1. Cu2HgGeSeS3 in Cm: r2SCAN electron-phonon coupling strength calculated with r2SCAN at a hole concentration of 0.1 per atom 0.26, ω$_{log}$ (r2SCAN, 0.1 holes/atom) 12.7 meV, r2SCAN-based critical temperature for superconductivity in anisotropic theory under p-type doping of 0.1 holes per atom 0.0 K, superconducting critical temperature T$_c$ at a hole concentration of 0.1 per atom in r2SCAN 0.0 K
2. cubic Tm$_2$Mn$_2$O$_7$ in Fd$\bar{3}$m: r2SCAN enthalpy of formation -3.01 eV per atom
3. MgZnGa2 in P4/mmm: r2SCAN shear modulus of elasticity 23 GPa, Young modulus 61 GPa
4. orthorhombic MoRh$_2$ (210) in Pnma: r2SCAN work function 4.71 eV
5. UB12 in Fm-3m: r2SCAN bulk modulus 234 GPa [measured: bulk modulus 249 GPa]
6. ScZr2In in I4/mmm: r2SCAN crystallographic density D$_x$ 6.31 g/cc, ΔE vs. competing phases 30 meV per atom, cohesive energy per atom 4.75 eV per atom, electronic density of states at the Fermi level N(E$_F$) 0.74 per eV per atom
7. orthorhombic La$_4$Ir$_3$Ge in Pmm2: Eliashberg theory (on r2SCAN's linear response, with PBEsol's spin-orbit correction) r2SCAN λ⟨ω²⟩ with spin-orbit correction where applied 52 meV², logarithmic moment ω$_{log}$ of the Eliashberg spectral function at the r2SCAN level, after any spin-orbit correction 8.2 meV
8. rhombohedral W$_6$Mo (35$\bar{8}$1) in R$\bar{3}$: r2SCAN surface formation energy 3.63 J m⁻²